SrRu2O6 (P63/mcm), (10-11) facet, d_slab = 4.1 Å by HISS -> computed minimum direct band gap 0.750 eV [experiment: bulk SrRu2O6 (P-31m): band gap = 0.4 eV (single crystal, 10 K, Ru L3 RIXS)]
HgZn3SSe3 (Cm), (010) facet, d_slab = 6.0 Å by DFT-LDA -> computed minimum direct band gap 1.493 eV
Cu2SiS3 (Imm2) by HSE06 hybrid DFT -> computed minimum direct band gap 1.232 eV [experiment: Cu2SiS3 (Cc): band gap = 2.56 eV (powder)]
HPbOI (C2/m), two-dimensional crystal, 3-layer by HSE06 hybrid DFT -> computed minimum direct band gap 2.947 eV
Bi2OS2 (C2/m) by HISS+SOC -> computed minimum direct band gap 1.844 eV [experiment: Bi2OS2 (P4/nmm): optical gap = 0.99 eV (from a Tauc plot that assumes a direct transition, at an unstated temperature, by diffuse reflectance, on a powder)]
Li2PbGeSe4 (I-42m), (100) facet, d_slab = 10.3 Å by DFT (PBEsol) -> computed minimum direct band gap 1.634 eV
Cd2In2O5 (R3m), (11-20) facet, d_slab = 7.1 Å by HSEsol+SOC -> computed minimum direct band gap 1.887 eV
AgGa2AsSe2 (I-4m2), (100) facet, d_slab = 10.0 Å by HSE12 -> computed minimum direct band gap 0.318 eV
In2TiF6 (C2/m), (010) surface, 15.0 Å film by HSEsol -> computed minimum direct band gap 2.343 eV
Fr2SnI4 (I4/mmm), (100) surface, 12.3 Å film by r2SCAN meta-GGA -> computed minimum direct band gap 1.524 eV
RbScS2 (R-3m), (11-20) facet, d_slab = 7.6 Å by DFT-LDA -> computed minimum direct band gap 1.992 eV
ZrPbO4 (I41/a), (110) facet, d_slab = 7.4 Å by SOGGA -> computed minimum direct band gap 1.100 eV